{"compound": "Sc3ZnAl2", "space_group": "P4/mmm", "system": "-3% biaxial strain in the (110) plane", "method": "HSE06", "theoretical bandgap energy [eV]": 0.00}
{"compound": "MgZn₂WN₄", "space_group": "I4̄2m", "method": "PBEsol", "lowest Γ-point phonon frequency excluding acoustic modes (imaginary reported as negative) [cm⁻¹]": 149.0, "mean clamped-ion dielectric constant": 6.423, "average lattice thermal conductivity at room temperature [W m⁻¹ K⁻¹]": 36.36, "κ_lat ⊥ c at room temperature [W m⁻¹ K⁻¹]": 35.36, "κL along the c axis at room temperature [W m⁻¹ K⁻¹]": 38.34, "isotropic average of the lattice thermal conductivity tensor at room temperature in the absence of isotopic disorder [W m⁻¹ K⁻¹]": 38.09}
{"compound": "BaAlGaSe₄", "space_group": "Ama2", "method": "MACE-MPA-0 (machine-learned potential)", "heat of formation [eV atom⁻¹]": -1.22}
{"compound": "spinel CdIn₂O₄", "space_group": "Fd3̄m", "system": "biaxially strained by -1% in the (110) plane", "method": "r2SCAN", "static k value": 10.1}
{"compound": "In₂GaAs₂Sb", "space_group": "P3m1", "system": "-1.6% axial strain in the [0001] direction", "method": "r2SCAN", "cell volume per atom [Å^3/atom]": 28.5}
{"compound": "SnO₂", "space_group": "P3₂21", "method": "r2SCAN", "highest phonon frequency at q = 0 for the cell used in the calculation [cm⁻¹]": 795.5}
{"compound": "Heusler MnFe₂Si", "system": "ε = +1.5% along [001], all other strain components zero", "method": "AM05", "net magnetization [μB per atom]": 0.75, "observed": "unstrained MnFe2Si (Fm-3m): saturation moment per atom 0.65 μB (magnetization)"}
{"compound": "full-Heusler Co₂FeAl", "system": "biaxially strained by -3% in the (001) plane", "method": "r2SCAN", "lowest Γ-point phonon frequency excluding acoustic modes (imaginary reported as negative) [cm⁻¹]": 251.5}
{"compound": "Pb₂Zn₂BiSbF₂", "space_group": "P4mm", "method": "BLYP", "cell volume per atom [Å^3/atom]": 24.8}
{"compound": "Sc2H2IBr3", "space_group": "P3m1", "method": "r2SCAN", "theoretical bandgap energy [eV]": 2.63}
{"compound": "AlCoIrNi", "space_group": "Pmmm", "method": "PBEsol+SOC", "net magnetization [μB per atom]": 0.36}
{"compound": "Lu6P3TeSe2", "space_group": "C2/m", "method": "r2SCAN", "lowest Γ-point phonon frequency excluding acoustic modes (imaginary reported as negative) [cm⁻¹]": 76.54}
{"compound": "Sn₃Si₄C₃", "space_group": "R3m", "system": "+3% biaxial strain in (0001), no Poisson relaxation", "method": "r2SCAN+SOC", "theoretical bandgap energy [eV]": 0.00}
{"compound": "ordered Hg₀.₂Zn₀.₈Te", "space_group": "I4̄m2", "system": "sheared by +3.6% between the [100] and [001] axes", "method": "HSE06", "lowest Γ-point phonon frequency excluding acoustic modes (imaginary reported as negative) [cm⁻¹]": 27.75}
{"compound": "RbKSe", "space_group": "P4/nmm", "method": "TASK", "conduction-band effective mass [m_0]": 0.37}
{"compound": "ordered Cd₀.₅Mg₀.₅S", "space_group": "R3m", "method": "HSE06", "theoretical bandgap energy [eV]": 2.78}
{"compound": "I₈BrCl₃", "space_group": "P1", "system": "biaxially strained by -2.25% in the (100) plane", "method": "r2SCAN+D3(BJ)", "cell volume per atom [Å^3/atom]": 39.4}
{"compound": "NbWCuAl₃", "space_group": "R3m", "method": "PET-OMAD-S (machine-learned potential)", "heat of formation [eV atom⁻¹]": -0.24}
{"compound": "ordered CaPdRuSi₀.₅Ge₁.₅", "space_group": "C2", "method": "PBEsol", "longitudinal sound velocity vl (polycrystalline) [km s⁻¹]": 5.352, "vt (polycrystal) [km s⁻¹]": 3.008, "Debye characteristic temperature from elastic data [K]": 383.9}
{"compound": "InAl₂BN₄", "space_group": "P4̄2m", "system": "ε = +3.6% along [001], all other strain components zero", "method": "BLYP", "theoretical minimum direct band gap [eV]": 2.178}
{"compound": "Li₃NbO₄", "space_group": "I4/mmm", "system": "6 GPa", "method": "PBEsol", "cell volume per atom [Å^3/atom]": 8.4, "observed": "Li3NbO4 (C2/m) at ambient pressure: volume 9.48 Å³/atom (300 K, diffraction)"}
{"compound": "SrLaPt₄", "space_group": "C2/m", "method": "HISS", "cell volume per atom [Å^3/atom]": 23.2}
{"compound": "V₂CGa", "space_group": "R3̄m", "method": "r2SCAN+SOC", "cell volume per atom [Å^3/atom]": 11.9}
{"compound": "RbCdInF₆", "space_group": "P312", "method": "r2SCAN", "lowest Γ-point phonon frequency excluding acoustic modes (imaginary reported as negative) [cm⁻¹]": 63.56, "mean clamped-ion dielectric constant": 1.994, "mean long-wavelength refractive index": 1.412, "birefringence (ne − no)": -0.059}